Calculated properties

With DFT-LDA, we obtain for the (111) facet of alpha-Fe (8.9 Å film) a calculated E_gap of 0.0 eV. Measurements on bulk Fe (Im-3m) find a band gap of 0 eV (a metal, no gap).
Calculations on monoclinic ordered In₀.₂₅Ga₀.₅Al₀.₂₅P₀.₇₅Sb₀.₂₅ [Pm] with DFT (PBEsol) yield a formation enthalpy of -0.2 eV atom⁻¹.
With DFT (PBEsol), we obtain for a neutral Zr antisite on the Ti site (Zr_Ti) in trigonal ZrTi₂N₃ [P3̄m1] (24-atom cell, from the pure elements) (remark: doubtful: it includes the strain energy of another functional's geometry) a formation energy E_f of 0.0 eV.
Calculations on Ni at the Pt position (Ni_Pt) (next to 8 Fe, 2 Pd and 2 Pt) in orthorhombic Fe₄Pt₃Pd [Cmmm] (16.7% Ni) with DFT (PBE) yield an a-axis lattice constant of 5.401 Å, a unit cell dimension b of 10.78 Å, a lattice constant c of 3.752 Å, an average nearest-neighbor distance at the 12-coordinate dopant site of 2.646 Å and a volumetric strain based on volume per atom of -2.150 %.
Calculations on monoclinic ordered InSb₀.₁₂₅P₀.₁₂₅As₀.₇₅ [Cm] with r2SCAN meta-GGA yield a formation enthalpy of -0.4 eV atom⁻¹.
Calculations on a neutral O-site vacancy (v_O) (next to 1 Sn and 2 V) in orthorhombic VSnO₄ [Cmmm] (24-atom cell, from the pure elements) with DFT (PBEsol) yield a formation energy E_f of 4.1 eV.
Calculations on the (11-20) surface of SnGe2Se2Te [P3m1] (6.2 Å film) with r2SCAN meta-GGA yield an ionization potential (IP) of 5.0 eV.
Calculations on orthorhombic VIrO₄ [Cmmm] with DFT-LDA yield an a-axis lattice constant of 6.341 Å, a unit cell dimension b of 6.357 Å, a lattice constant c of 2.966 Å, a D_calc of 8.533 g/cc, a nearest-neighbor distance averaged over all atoms of 1.903 Å and a minimum atomic pair distance r_min of 1.874 Å.